Calculated properties

| Compound | Symmetry | Case | Functional | Remark | Calculated electronic band gap [eV] | experiment |
|---|---|---|---|---|---|---|
| CdCl2-type magnesium chloride | - | two-dimensional (2D) nanosheet, 1-layer | LDA | - | 5.90 | bulk MgCl2 (R-3m): band gap 9.2 eV |
| barium palladium oxide (Ba2PdO3) | Immm, no. 71 | - | r²SCAN+rVV10 | - | 0.23 | - |
| aluminum nitride | P-6m2, no. 187 | - | SCAN | - | 2.42 | AlN (adamantine, P63mc): band gap 6.2 eV (300 K) |
| ordered AlP0.5As0.5(11-20) | R3m, no. 160 | thickness t = 7.9 Å | r²SCAN | - | 1.56 | - |
| B1 scandium nitride(110) | - | thickness t = 4.7 Å | revPBE | - | 0.00 | bulk ScN (Fm-3m): band gap 0.9 eV |
| PtNiGeSi | Pmc21 | (010) surface, 17.6 Å film | PBE | - | 0.00 | - |
| cadmium tin antimonide (CdSnSb2) | P3m1, no. 156 | - | optB88-vdW | - | 0.00 | - |
| ordered Ba0.5Sr0.5O(110) | P4/mmm, no. 123 | thickness t = 8.0 Å | revPBE | doubtful | 2.70 | - |
| ordered Ga0.5Al0.5Sb | P-4m2, no. 115 | - | HSE06@PBE | - | 1.29 | - |
| zinc blende tin carbide(110) | - | d_slab = 5.3 Å, hydrogen termination | PBE0@PBE | - | 3.76 | - |
| B20 cobalt monogermanide(001) | P2_13, no. 198 | thickness t = 9.3 Å | PBE+rVV10L | - | 0.00 | bulk CoGe (P213): band gap 0 eV (metallic, no gap) |
| rock salt indium nitride(001) | - | thickness t = 4.7 Å | RPBE | - | 0.00 | bulk InN (P63mc): band gap 0.69 eV |
| 2H-gallium phosphide(11-20) | - | thickness t = 5.7 Å | PBE | - | 1.13 | GaP (P63mc): band gap 2.19 eV (nanostructure, film, 10 K, photoluminescence excitation) |
| K2HgO2 | I4/mmm | (100) surface, 7.8 Å film | HSE06@PBE | - | 2.75 | - |
| NiAuSn2 intermetallic | P-3m1, no. 164 | (11-20) surface, thickness t = 8.3 Å | PBE | - | 0.00 | - |
| TiSe2O6 | P2_1/c, no. 14 | - | PBEsol | - | 2.51 | - |
| Mg3SiGe2N6 | P31m, no. 157 | - | RPBE | - | 0.31 | - |
| CsRbI2 | R-3m | - | PBE | - | 3.82 | - |
| hexagonal iron germanide | P6/mmm, no. 191 | - | LDA | - | 0.00 | band gap 0 eV (hexagonal kagome (CoSn type), metallic, no gap) |
| HgCd2S2Se(11-20) | P3m1, no. 156 | thickness t = 4.3 Å | HSE06 | - | 2.61 | - |
| chalcopyrite copper aluminum diselenide | - | - | PBE0 | - | 2.66 | band gap 2.7 eV |
| indium gallium aluminum arsenide (InGaAlAs3) | Imm2, no. 44 | (100) surface, thickness t = 6.2 Å | HSE06 | - | 0.86 | - |
| sinoite (disilicon dinitride oxide) | - | (110) surface, thickness t = 14.1 Å | PBEsol | - | 3.75 | - |
| monoclinic InGaO3(100) | C2/m, no. 12 | thickness t = 6.5 Å | PBE | - | 1.78 | bulk InGaO3 (β-Ga2O3 type, C2/m): band gap 3.3 eV (approximate) |
| vacancy-ordered double perovskite rubidium hexachlorostannate | - | - | HSE06@PBE | - | 3.83 | optical gap 4.42 eV (powder, diffuse reflectance) |
| ordered WSe0.5Te1.5 | Pm, no. 6 | two-dimensional (2D) nanosheet, layer count 2 | optB88-vdW | - | 0.00 | - |
| tungsten molybdenum nitride (WMoN) | Imma, no. 74 | (110) surface, thickness t = 7.5 Å | PBE | - | 0.00 | - |
| tungsten sulfoselenide | C2/m, no. 12 | - | HSE06 | - | 1.41 | WSeS (P3m1): optical gap 1.84 eV (film, 1 layer, photoluminescence band centre) |
| niobium nitride (Nb3N5) | Cmcm, no. 63 | (001) surface, thickness t = 5.2 Å | PW91 | - | 0.43 | - |
| ordered Sb2S1.5Te1.5 | C2/m, no. 12 | - | HSE06+D3(BJ) | - | 0.65 | - |
| Ga3AlN4 | Cm | - | HSE06@PBE | - | 3.99 | Al0.25Ga0.75N (alloy, amorphous): optical gap 4.1 eV (film, from transmission cutoff near 300 nm, UV-visible transmission) |
| WZrSi2 | Pmc21 | - | optB88-vdW | - | 0.00 | - |